Calculated properties

As measured, ZrSe2 (P-3m1) has a smallest direct gap of 1.61 eV. Within HSE06@PBE, zirconium(IV) selenide [P4₂/nmc, no. 137] is found to have a calculated minimum direct energy gap of 1.466 eV. As measured, GaN (P63mc) has a band gap of 3.5 eV (wurtzite). Within B3LYP, wurtzite GaN [P63mc] is found to have a calculated electronic band gap of 3.38 eV. Within PET-MAD-S 1.6 (machine-learned potential), N5 Ti3 V2 [Immm, no. 71] (-1% [100] uniaxial strain) is found to have a volume per atom of 9.1 Å^3/atom. potassium trifluoromagnesate fluoroperovskite (+1% biaxial strain parallel to (110), zero out-of-plane strain) was studied in SevenNet-l3i5+D3(BJ) (machine-learned potential), where its lowest zone-center optical phonon frequency (negative if imaginary) equals 138.9 cm⁻¹. La2YTiO6 [P3m1] was studied in GGA-PBEsol, where its volume per atom equals 13.7 Å^3/atom. In experiments on WO3 (P21/c), the bulk modulus is 27 GPa. Within r²SCAN, h-tungstia [P6/mmm, no. 191] is found to have a K_0 of 194 GPa. La2YLuO6 [P3m1] was studied in SevenNet-l3i5 (machine-learned potential), where its volume per atom equals 15.0 Å^3/atom. Within PBE0@PBE, a two-dimensional crystal of tungsten(IV) oxide is found to have a calculated electronic band gap of 2.86 eV. Fe4 La1 Sc1 [F4̄3m, no. 216] was studied in GGA-PBEsol, where its volume per atom equals 14.9 Å^3/atom. Ti2YScO6 [P3m1] was studied in SCAN, where its N(E) within ~0.2 eV of E_F equals 0.359 states/eV per atom, its near-E_F spin polarization equals 99.99 % and its max. atomic spin moment m_s equals 0.956 Bohr magnetons. Within GGA-PBE, hexagonal-diamond germanium [P6₃/mmc, no. 194] (under biaxial strain of +1.5% in the (0001) plane) is found to have a strain energy per atom of 4.399 meV per atom and an average in-plane stress (tensile positive) of 2.027 GPa. stannite-type AZTS (under biaxial strain of -0.75% in the (110) plane) was studied in GGA-PBEsol, where its strain energy per atom equals 0.855 meV per atom and its average in-plane stress (tensile positive) equals -0.763 GPa.